Ag1 Al1 Li2 (F-43m) by PBEsol → volume 15.1 Å³ per atom; vs observed: volume = 16.00 Å³/atom (diffraction)
K1 P1 Zn1 (P-6m2) by SCAN → volume 24.0 Å³ per atom; vs observed: K1 P1 Zn1 (P63/mmc): volume = 24.48 Å³/atom (diffraction)
Li4HI3 (Pm-3m) by LDA → volume 22.1 Å³ per atom
Ca1 F2 (Fm-3m) by LDA → volume 12.6 Å³ per atom; vs observed: volume = 13.59 Å³/atom (diffraction)
hcp Re (P6_3/mmc), +1.5% biaxial strain in the (10-10) plane by EAM (force field) → volume 15.0 Å³ per atom; vs observed: unstrained Re (P63/mmc): volume = 14.71 Å³/atom (diffraction)
La1 Pb3 (Pm-3m) by LDA → volume 28.1 Å³ per atom; vs observed: volume = 29.52 Å³/atom (diffraction)
AlB2-type ZrB2 by PBE → volume 10.3 Å³ per atom; vs observed: volume = 10.18 Å³/atom (diffraction)
zinc-blende InP (F-43m), at 8 GPa by GFN1-xTB (tight binding) → volume 24.3 Å³ per atom; vs observed: InP (F-43m) at ambient pressure: volume = 25.41 Å³/atom (diffraction)
wurtzite CdTe (P63mc) by SCAN → volume 34.6 Å³ per atom; vs observed: CdTe (F-43m): volume = 34.01 Å³/atom (diffraction)
C3 Hf2 Ti1 (P-3m1) by PBEsol → volume 11.5 Å³ per atom
zinc-blende GaP (F-43m) by LDA → volume 19.9 Å³ per atom; vs observed: volume = 20.24 Å³/atom (diffraction)
Zr2N2S (P-3m1) by WC → volume 14.3 Å³ per atom; vs observed: volume = 14.43 Å³/atom (diffraction)
B1 Lu1 Se3 (R-3c) by LDA → volume 22.8 Å³ per atom
B3 BeSe by rSCAN → volume 17.1 Å³ per atom
N3 Na1 (R-3m), at 6 GPa by PET-OMAD-S (machine-learned potential) → volume 12.2 Å³ per atom
C2 Mo1 W1 (Imm2) by SevenNet-0 (machine-learned potential) → volume 10.5 Å³ per atom